Computed values

monoclinic LiClO4·H2O (C2/c); r2SCAN meta-GGA; frequency of the highest phonon mode 3707 cm-1; highest zone-centre LO frequency 3707 cm-1; ⟨ωph⟩ 746 cm-1; TD derived from the average phonon frequency 1431 K; largest gap in the vibrational density of states (VDOS) 1989 cm-1; zero-point vibrational energy (ZPVE) 138.8 meV/atom
triclinic SbOF3 (P-1); r²SCAN+rVV10; frequency of the highest phonon mode 880 cm-1; highest zone-centre LO frequency 880 cm-1; ⟨ωph⟩ 341 cm-1; TD derived from the average phonon frequency 655 K; largest gap in the vibrational density of states (VDOS) 100 cm-1; zero-point vibrational energy (ZPVE) 63.5 meV/atom
C12H14N4S2 (P-1); r²SCAN+rVV10; frequency of the highest phonon mode 3201 cm-1; ⟨ωph⟩ 1145 cm-1; TD derived from the average phonon frequency 2197 K; largest gap in the vibrational density of states (VDOS) 1411 cm-1; zero-point vibrational energy (ZPVE) 213.0 meV/atom; specific heat capacity at constant volume cV (T = 298 K) 1.02 J/(g K)
CuH10C10P2O2I (C2); r²SCAN+rVV10; frequency of the highest phonon mode 3554 cm-1; highest zone-centre LO frequency 3554 cm-1; ⟨ωph⟩ 1019 cm-1; TD derived from the average phonon frequency 1955 K; largest gap in the vibrational density of states (VDOS) 1537 cm-1; zero-point vibrational energy (ZPVE) 189.5 meV/atom
orthorhombic CuMg3Sn2S8 (Imm2); r2SCAN meta-GGA; frequency of the highest phonon mode 426 cm-1; ⟨ωph⟩ 213 cm-1; TD derived from the average phonon frequency 410 K; largest gap in the vibrational density of states (VDOS) 9 cm-1; zero-point vibrational energy (ZPVE) 39.7 meV/atom; specific heat capacity at constant volume cV (T = 298 K) 0.501 J/(g K)
Ag7ZnF12 (R-3); r2SCAN meta-GGA (remark: may be too low, without LO-TO splitting); frequency of the highest phonon mode 400 cm-1
NiAs-type ScTe (P6_3/mmc); r²SCAN+rVV10; frequency of the highest phonon mode 223 cm-1; ⟨ωph⟩ 146 cm-1; TD derived from the average phonon frequency 280 K; largest gap in the vibrational density of states (VDOS) 8 cm-1; zero-point vibrational energy (ZPVE) 27.1 meV/atom; specific heat capacity at constant volume cV (T = 298 K) 0.276 J/(g K)
monoclinic Sr2CaAl2P4 (C2/m); r2SCAN meta-GGA; frequency of the highest phonon mode 478 cm-1; highest zone-centre LO frequency 477 cm-1; ⟨ωph⟩ 217 cm-1; TD derived from the average phonon frequency 416 K; largest gap in the vibrational density of states (VDOS) 25 cm-1; zero-point vibrational energy (ZPVE) 40.3 meV/atom
tetragonal CuGaAlO4 (P4_122); r2SCAN meta-GGA; frequency of the highest phonon mode 785 cm-1; highest zone-centre LO frequency 776 cm-1; ⟨ωph⟩ 403 cm-1; TD derived from the average phonon frequency 774 K; largest gap in the vibrational density of states (VDOS) 0 cm-1; zero-point vibrational energy (ZPVE) 75.0 meV/atom
orthorhombic Ag2SnTe3 (Cmc2_1); r²SCAN+rVV10 (remark: may be too low, without LO-TO splitting); frequency of the highest phonon mode 203 cm-1
HgCd4O5 (C2/m); r2SCAN meta-GGA (remark: may be too low, without LO-TO splitting); frequency of the highest phonon mode 456 cm-1
CaBe2Ge2-type LaNi2As2; r2SCAN meta-GGA; frequency of the highest phonon mode 247 cm-1; ⟨ωph⟩ 152 cm-1; TD derived from the average phonon frequency 292 K; largest gap in the vibrational density of states (VDOS) 0 cm-1; zero-point vibrational energy (ZPVE) 28.3 meV/atom; specific heat capacity at constant volume cV (T = 298 K) 0.292 J/(g K) [measured: LaNi2As2 (ThCr2Si2-type tetragonal, I4/mmm): Debye temperature = 256 K (ceramic, calorimetric, specific heat)]
Tl5Hg2I4Br5 (I4/mcm); r²SCAN+rVV10; frequency of the highest phonon mode 151 cm-1; highest zone-centre LO frequency 151 cm-1; ⟨ωph⟩ 64 cm-1; TD derived from the average phonon frequency 122 K; largest gap in the vibrational density of states (VDOS) 7 cm-1; zero-point vibrational energy (ZPVE) 11.9 meV/atom
orthorhombic CrP (Pnma); r2SCAN meta-GGA (remark: may be too low, without LO-TO splitting); frequency of the highest phonon mode 391 cm-1
monoclinic LuY3O6 (C2); r2SCAN meta-GGA; frequency of the highest phonon mode 622 cm-1; highest zone-centre LO frequency 622 cm-1; ⟨ωph⟩ 319 cm-1; TD derived from the average phonon frequency 611 K; largest gap in the vibrational density of states (VDOS) 25 cm-1; zero-point vibrational energy (ZPVE) 59.2 meV/atom
monoclinic LaAsO3 (P2_1/c); r2SCAN meta-GGA; frequency of the highest phonon mode 801 cm-1; highest zone-centre LO frequency 801 cm-1; ⟨ωph⟩ 315 cm-1; TD derived from the average phonon frequency 604 K; largest gap in the vibrational density of states (VDOS) 95 cm-1; zero-point vibrational energy (ZPVE) 58.5 meV/atom
NiCo3F8 (P1); r²SCAN+U; frequency of the highest phonon mode 647 cm-1; highest zone-centre LO frequency 646 cm-1; ⟨ωph⟩ 259 cm-1; TD derived from the average phonon frequency 498 K; largest gap in the vibrational density of states (VDOS) 65 cm-1; zero-point vibrational energy (ZPVE) 48.2 meV/atom
K2ZnSi2O6 (C2221); r2SCAN meta-GGA; frequency of the highest phonon mode 1081 cm-1; highest zone-centre LO frequency 1079 cm-1; ⟨ωph⟩ 413 cm-1; TD derived from the average phonon frequency 791 K; largest gap in the vibrational density of states (VDOS) 95 cm-1; zero-point vibrational energy (ZPVE) 76.7 meV/atom
monoclinic NiAu2GaO6 (C2/c); r²SCAN+U; frequency of the highest phonon mode 752 cm-1; ⟨ωph⟩ 373 cm-1; TD derived from the average phonon frequency 715 K; largest gap in the vibrational density of states (VDOS) 44 cm-1; zero-point vibrational energy (ZPVE) 69.3 meV/atom; specific heat capacity at constant volume cV (T = 298 K) 0.301 J/(g K)
trigonal SrTaAsO6 (P312); r2SCAN meta-GGA; frequency of the highest phonon mode 771 cm-1; ⟨ωph⟩ 381 cm-1; TD derived from the average phonon frequency 731 K; largest gap in the vibrational density of states (VDOS) 56 cm-1; zero-point vibrational energy (ZPVE) 70.9 meV/atom; specific heat capacity at constant volume cV (T = 298 K) 0.376 J/(g K)
rhombohedral SbI3; r²SCAN+rVV10; frequency of the highest phonon mode 180 cm-1; highest zone-centre LO frequency 180 cm-1; ⟨ωph⟩ 77 cm-1; TD derived from the average phonon frequency 149 K; largest gap in the vibrational density of states (VDOS) 0 cm-1; zero-point vibrational energy (ZPVE) 14.4 meV/atom
AgNi(SO4)2 (P-1); r²SCAN+U; frequency of the highest phonon mode 1237 cm-1; highest zone-centre LO frequency 1235 cm-1; ⟨ωph⟩ 475 cm-1; TD derived from the average phonon frequency 912 K; largest gap in the vibrational density of states (VDOS) 239 cm-1; zero-point vibrational energy (ZPVE) 88.4 meV/atom
orthorhombic Pd2Si (Pnma); r2SCAN meta-GGA; frequency of the highest phonon mode 420 cm-1; ⟨ωph⟩ 190 cm-1; TD derived from the average phonon frequency 365 K; largest gap in the vibrational density of states (VDOS) 39 cm-1; zero-point vibrational energy (ZPVE) 35.4 meV/atom; specific heat capacity at constant volume cV (T = 298 K) 0.285 J/(g K) [measured: Pd2Si (P-62m): Debye temperature = 337 K (calorimetric, low-temperature specific heat)]
triclinic SrSe2O5 (P-1); r2SCAN meta-GGA; frequency of the highest phonon mode 908 cm-1; highest zone-centre LO frequency 908 cm-1; ⟨ωph⟩ 335 cm-1; TD derived from the average phonon frequency 642 K; largest gap in the vibrational density of states (VDOS) 160 cm-1; zero-point vibrational energy (ZPVE) 62.3 meV/atom